Computed values

1. cubic ZrO2 (Fm-3m): DFT (PBE) volume 11.2 Å³/atom [experimental value: volume = 10.99 Å³/atom (diffraction)]
2. Sb2OSe2, sheet: DFT (r2SCAN) (remark: doubtful: the k-mesh, or the interpolation on it, may be too coarse) mean in-plane Young's modulus of the sheet 108.7 N/m
3. PdNiGeSi (No. 6), (001) plane strained biaxially by +4.5%: SevenNet-0 (machine-learned potential) (remark: doubtful: it relaxed to a cell whose proportions differ from the given one's by over 8%) volume 14.7 Å³/atom
4. SrY2Si2 (strontium yttrium silicide) (No. 99), uniaxial [001] strain of +2%: SevenNet-0 (machine-learned potential) (remark: doubtful: it relaxed to a cell whose proportions differ from the given one's by over 8%) volume 36.4 Å³/atom
5. MgCd4Se2Te3 (No. 119), uniaxial [110] strain of +1.5%: DFT (PBEsol) volume 31.3 Å³/atom
6. perovskite KMgF3 (Pm-3m): DFT (PBEsol) volume 12.7 Å³/atom [experimental value: volume = 12.70 Å³/atom (diffraction)]
7. intermetallic RuFeNiAl (No. 216): DFT (PBEsol) (remark: doubtful: it includes the strain energy of another functional's geometry) formation energy -0.27 eV/atom
8. SnCdS2 (tin cadmium sulfide) (No. 99), at p = 2 GPa: r2SCAN+rVV10 (remark: doubtful) density of states within about 0.4 eV of the Fermi level 0.120 states/eV per atom
9. KTaO3 (potassium tantalum oxide) (No. 221): optB88-vdW electron effective mass 0.41 m_e [experimental value: electron mass = 0.8 m_e (perovskite, density-of-states, Seebeck coefficient)]
10. B2NP (No. 187), at p = 4.5 GPa: PBE+D3(BJ) volume 10.9 Å³/atom
11. intermetallic CoCuAl2 (No. 123): DFT (PBE) density of states within about 0.2 eV of the Fermi level 0.483 states/eV per atom
12. intermetallic Co2Al5 (No. 194), (0001) plane strained biaxially by +1.6%: DFT (PBE) calculated band gap 0.00 eV
13. h-BN, (0001) biaxial strain, ε∥ = +2%, ε⊥ = 0: GW (G₀W₀@PBE) calculated smallest direct gap 4.872 eV [experimental value: BN (hexagonal (layered), P63/mmc): smallest direct gap = 6.42 eV (film, 300 K, photocurrent excitation spectroscopy)]
14. In4GaAsSb4 (R-3m): DFT (r2SCAN) formation energy -0.04 eV/atom
15. intermetallic Ni2In3 (No. 164), (11-20) biaxial strain, ε∥ = +1.5%, ε⊥ = 0: DFT (PBEsol) (remark: doubtful) energy relative to the unstrained cell 5.578 meV/atom
16. orthorhombic ZnGeN2, shear strain of +3% between the [001] and [010] directions: SCAN calculated smallest direct gap 2.209 eV [experimental value: unstrained ZnGeN2 (orthorhombic, Pna21): band gap = 3.3 eV]